DFT results

Compound & Space group & System & Functional & Remark & Result & measured \\
\hline
ZnBeSe2 & No. 8 & - & M06-SX & doubtful: it includes the strain energy of another functional's geometry & ΔE relative to the Cm configuration 27.45 meV per atom & - \\
MnNaO2 & No. 2 & - & DFT (PBEsol) & - & mean atomic volume 10.7 Å3/atom & MnNaO2 (C2/m): volume 10.70 Å³/atom (diffraction) \\
Al3TiZr4 & No. 69 & - & optPBE-vdW & - & DOS within ~0.2 eV of E_F 1.056 states/eV per atom; spin polarisation near the Fermi level -0.01 %; highest spin moment of any atom 0.425 Bohr magnetons & - \\
Al3NiRhPt & No. 99 & +2.4% [110] uniaxial strain, lateral dimensions fixed & DFT (LDA) & - & DOS within ~0.2 eV of E_F 0.402 states/eV per atom & - \\
Cr2AsTe6 & No. 162 & with the lattice vectors of Cr2SbTe6 & DFT (PBEsol) & - & net magnetization 0.49 Bohr magnetons per atom & - \\
TiZn6O8 & No. 225 & - & SevenNet-0 (machine-learned potential) & - & mean atomic volume 10.8 Å3/atom & - \\
NiFe5Cr & No. 160 & - & DFT (PBEsol) & - & mean atomic volume 10.3 Å3/atom & - \\
MnP-type MoAs & No. 62 & under biaxial strain of -2% in the (001) plane & DFT (r2SCAN) & - & mean atomic volume 15.9 Å3/atom & - \\
La2CaSiO6 & No. 148 & - & rSCAN & doubtful: it includes the strain energy of another functional's geometry & ΔE_f -3.47 eV atom⁻¹ & - \\
YTi2N3 & I4/mmm & -1% biaxial strain in the (001) plane & DFT (r2SCAN) & - & strain energy per atom 3.845 meV per atom; average in-plane stress (σ_xx + σ_yy)/2 (tensile > 0) -5.297 GPa & - \\
NiZr2Si & No. 51 & - & DFT (r2SCAN) & - & DOS within ~0.4 eV of E_F 0.780 states/eV per atom & - \\
CrCs2Br6 & No. 225 & ε_[110] = +2%, uniaxial & DFT (r2SCAN) & - & ρ_calc 4.268 g cm⁻³; average nearest-neighbor distance ⟨d_NN⟩ 2.786 Å; minimum distance from Cr to its nearest neighbors 2.495 Å; longest Cr–neighbour distance in the first coordination sphere 2.505 Å; average lateral strain -0.675 % & - \\